According to r²SCAN, NaBaH3 [Pm-3m, no. 221] has a cell volume per atom of 15.3 Å^3/atom.

According to r²SCAN, ScRuSb [R-3m, no. 166] has a cell volume per atom of 20.6 Å^3/atom.

According to HSE06, ScOF [Imma, no. 74] has a cell volume per atom of 14.0 Å^3/atom. In experiments on ScOF (P21/c), the volume is 11.46 Å³/atom (diffraction).

According to r²SCAN, YMoB2 [Pnma, no. 62] has a cell volume per atom of 13.2 Å^3/atom.

At the r²SCAN level, Li2TiGeB2O8 [I-4, no. 82] shows a cell volume per atom of 10.3 Å^3/atom.

At the r²SCAN+rVV10 level, RbI2Br [Pnma, no. 62] shows a cell volume per atom of 39.1 Å^3/atom.

According to r²SCAN, KNa2Nb2O2(PO4)3 [C2/c, no. 15] has a cell volume per atom of 12.8 Å^3/atom.

According to r²SCAN, Cu5Zn4Ga [P4/mmm, no. 123] has a cell volume per atom of 12.6 Å^3/atom.

According to r²SCAN+rVV10, K3AuPo2 [R-3c] has a cell volume per atom of 42.5 Å^3/atom.

At the PBEsol level, Ca3Tb2Si3O12 [Ia-3d, no. 230] shows a cell volume per atom of 12.3 Å^3/atom.

According to r²SCAN, ScNbC2 [R-3m, no. 166] has a cell volume per atom of 11.8 Å^3/atom.

At the r²SCAN+rVV10 level, YSe2S [Cmcm, no. 63] shows a cell volume per atom of 21.9 Å^3/atom.

According to PBEsol, CaHg2Zn3 [P6/mmm] has a cell volume per atom of 19.6 Å^3/atom.

According to r²SCAN+rVV10, RbTl4Te3 [P4/mmm, no. 123] has a cell volume per atom of 37.7 Å^3/atom.

At the r²SCAN+rVV10 level, InI [Pm-3m, no. 221] (without spin polarization) shows a cell volume per atom of 36.0 Å^3/atom. Experiment gives InI (Cmcm) a volume of 37.35 Å³/atom (diffraction).

At the r²SCAN+rVV10 level, Sr3Sb2O3Te3 [R3m, no. 160] shows a cell volume per atom of 26.3 Å^3/atom.

At the r²SCAN level, ZrAuTl [F-43m] shows a cell volume per atom of 23.1 Å^3/atom.

According to r²SCAN, Sr4NiAu [Pmc21, no. 26] has a cell volume per atom of 37.3 Å^3/atom.

According to r²SCAN, YZr3N4 [Pm-3m, no. 221] has a cell volume per atom of 12.6 Å^3/atom.

At the r²SCAN level, Na3LiBe2F8 [P21/c, no. 14] shows a cell volume per atom of 10.5 Å^3/atom.

At the r²SCAN level, RaThO3 [P4/mbm] shows a cell volume per atom of 19.0 Å^3/atom.

At the r²SCAN level, Zr6RuTe2 [P-62m, no. 189] shows a cell volume per atom of 21.7 Å^3/atom.

At the r²SCAN+rVV10 level, RbF2 [C2/m, no. 12] shows a cell volume per atom of 17.9 Å^3/atom.

According to r²SCAN, Lu2AgAuO4 [P2/m, no. 10] has a cell volume per atom of 15.6 Å^3/atom.